[r²SCAN] GePbSi4 (space group P3m1, No. 156), (11-20) face, 6.1 Å film: density of states within about 0.2 eV of the Fermi level = 0.244 states/eV per atom
[PBE] F6PdPt (space group R-3, No. 148): density of states within about 0.2 eV of the Fermi level = 1.181 states/eV per atom
[PBEsol] Nb, slab cut parallel to the (111) plane, about 8 Å thick, with Ag for the outermost Nb: density of states within about 0.2 eV of the Fermi level = 1.002 states/eV per atom
[PBE] VWMoSi6 (space group Fmm2), (100) surface, 9.0 Å film: density of states within about 0.2 eV of the Fermi level = 0.686 states/eV per atom
[LDA] NbO4Ti (space group Cmmm, No. 65), (100) face, 9.9 Å film: density of states within about 0.2 eV of the Fermi level = 0.452 states/eV per atom
[PBEsol] rocksalt CHf (space group Fm-3m, No. 225), (001) face, 18.4 Å film: density of states within about 0.2 eV of the Fermi level = 0.117 states/eV per atom
[PBE] B20 MnSi (space group P213): density of states within about 0.2 eV of the Fermi level = 0.605 states/eV per atom, spin polarisation near the Fermi level = -54.59 %, largest spin moment on one atom = 1.023 μB [experiment: ordered moment = 0.4 μB (cubic B20, for Mn, 0 K)]
[r²SCAN] L10 FeNi (space group P4/mmm, No. 123), (110) face, 8.7 Å film: density of states within about 0.2 eV of the Fermi level = 0.737 states/eV per atom, spin polarisation near the Fermi level = -60.69 %, largest spin moment on one atom = 3.122 μB